First-principles data

| Crystal | Space group | Case | expt. | Functional | Remark | Result |
|---|---|---|---|---|---|---|
| TeF4 | P212121 | +4.5% shear strain between [001] and [010] | - | HSE06@PBE | - | calculated smallest direct gap 5.225 eV |
| hexagonal PdIrMn6 | P-6m2 | -1.6% uniaxial strain along [0001] | - | DFT (PBEsol) | - | density of states within about 0.2 eV of the Fermi level 0.730 states/eV per atom |
| hexagonal Pd4YB | P6/mmm | - | - | PET-OMat-S (machine-learned potential) | - | elastic constant C44 39.35 GPa; Poisson's ratio (Hill average) 0.333; longitudinal speed of sound in a polycrystal 4.789 km/s; transverse speed of sound in a polycrystal 2.395 km/s; elastic Debye temperature 316.2 K |
| wurtzite GaSb | - | - | GaSb (F-43m): highest zone-centre phonon = 226 cm⁻¹ (by Raman scattering, on a bulk sample) | DFT (LDA) | without LO-TO splitting | highest zone-center phonon 230 cm⁻¹ |
| monoclinic AgAuPd2 | C2/m | at 10 GPa | - | DFT (PBE) | - | lattice constant a 9.280 Å; lattice constant b 2.796 Å; lattice constant c 4.862 Å; density 13.83 g/cm³; mean distance to the nearest neighbour 2.794 Å; shortest distance from Pd to its first shell of neighbours 2.793 Å |
| LiSbO3 | R-3 | - | - | DFT (r2SCAN) | - | lowest optical phonon at the zone centre (negative if imaginary) 145.3 cm⁻¹; mean electronic relative permittivity 3.349; long-wavelength refractive index (mean over directions) 1.830; birefringence (extraordinary less ordinary index) -0.191 |
| cubic AlCl3 | Pm-3m | - | - | PBE+D3(BJ) | doubtful: it includes the strain energy of another functional's geometry | energy relative to the R-3c structure 192.4 meV/atom |
| hexagonal HgPbSeTe | P63mc | +2.4% biaxial strain in the (0001) plane, other dimensions held | - | PBE+D3(BJ) | - | energy relative to the unstrained cell 6.471 meV/atom; mean in-plane stress, positive in tension 0.881 GPa |
| Mg2GeSnN4 | Pc | - | - | DFT (PBE) | - | lattice constant a 5.385 Å; lattice constant b 6.824 Å; lattice constant c 5.745 Å; density 4.656 g/cm³; mean distance to the nearest neighbour 1.984 Å; β of the conventional cell 90.02 ° |
| α-quartz SiO2 | - | - | volume = 12.62 Å³/atom (diffraction) | DFT (PBEsol) | - | volume 12 Å³ per atom |
| cubic HfRbCsCl6 | F-43m | - | - | SevenNet-l3i5 (machine-learned potential) | - | shear modulus (Hill average) 3.84 GPa; Young's modulus (Hill average) 10.17 GPa; elastic constant C11 13.52 GPa; elastic constant C12 7.77 GPa; elastic constant C44 4.65 GPa; Poisson's ratio (Hill average) 0.325 |
| cubic W3Fe5 | Im-3m | on the lattice of Mo5W3 | - | DFT (PBE) | - | magnetic moment 1.4 μB per atom |
| orthorhombic MoWO6 | Cmm2 | at 3 GPa | - | DFT (PBE) | - | volume 14 Å³ per atom |
| orthorhombic LiNaSb2Se4 | Pmm2 | +2% uniaxial strain along [001] | - | DFT (r2SCAN) | doubtful | electron effective mass 0.06 electron masses |
| Ag6GeCrS8 | Pm | -2% biaxial strain in the (010) plane | - | PET-OMAD-S (machine-learned potential) | - | volume 21 Å³ per atom |
| tetragonal PbZrBa2O6 | I4/m | - | - | DFT (PBEsol) | - | lattice constant a 5.942 Å; lattice constant c 8.495 Å; density 7.408 g/cm³; mean distance to the nearest neighbour 2.228 Å |
| rhombohedral GaScY2N4 | R-3m | - | - | DFT (r2SCAN) | - | electron effective mass 0.35 electron masses |
| trigonal CdSn2SeTe2 | P3m1 | on the lattice of Sn2GeSeTe2 | - | DFT (PBEsol) | - | bulk modulus 54 GPa |
| trigonal In2NP | P3m1 | - | - | PW91 | - | volume 21 Å³ per atom |
| tetragonal ScBiO3 | P4mm | - | - | hybrid DFT (HSE06) | - | calculated band gap 2.3 eV |
| cubic NbC | - | - | bulk modulus = 300 GPa (room-temperature experiment of Brown et al. 1966) | DFT (LDA) | doubtful | bulk modulus 334 GPa |
| tetragonal AuLi3O3 | P42/mnm | - | volume = 10.60 Å³/atom (diffraction) | LDA+U | - | volume 10 Å³ per atom |
| trigonal Zn2SSe | P3m1 | +3% biaxial strain in the (11-20) plane | - | Stillinger-Weber (force field) | - | volume 22 Å³ per atom |
| AuZr2 | I4/mmm | - | volume = 20.52 Å³/atom (diffraction) | DFT (LDA) | - | volume 20 Å³ per atom |
| Mn2Co3Au3 | P-4m2 | - | - | LDA (VWN) | - | density of states within about 0.2 eV of the Fermi level 0.877 states/eV per atom; spin polarisation near the Fermi level -43.38 %; largest spin moment on one atom 3.576 μB |
| monoclinic TaScCl8 | P2 | - | - | PBE+D3(BJ) | doubtful | hole mass (harmonic mean over directions) 2.171 m_e |
| monoclinic In3Sb3Se4Te5 | Cm | - | - | r²SCAN+rVV10 | doubtful: it includes the strain energy of another functional's geometry | formation energy -0.3 eV per atom |
| monoclinic Ti2Hf3N5 | C2/m | +0.75% biaxial strain in the (100) plane | - | DFT (PBE) | - | longest distance from Hf to its first shell of neighbours 2.273 Å; strain normal to the (100) plane -0.565 % |
| NbMoS4 | P-6m2 | +1.5% biaxial strain in the (0001) plane | - | PBE+D3(BJ) | - | volume 18 Å³ per atom |
| monoclinic Ti3TaSi3Ge | Pm | +2.4% shear strain between [100] and [010] | - | DFT (PBEsol) | - | mean distance to the nearest neighbour 2.574 Å; shortest distance from Ta to its first shell of neighbours 2.576 Å; longest distance from Ta to its first shell of neighbours 2.945 Å |
| cubic Mn | Im-3m | - | - | DFT (r2SCAN) | not the ground state; doubtful | magnetic moment 1.1 μB per atom |
| GeSi9 | Cm | at 3 GPa | - | DFT (LDA) | - | calculated band gap 0.4 eV |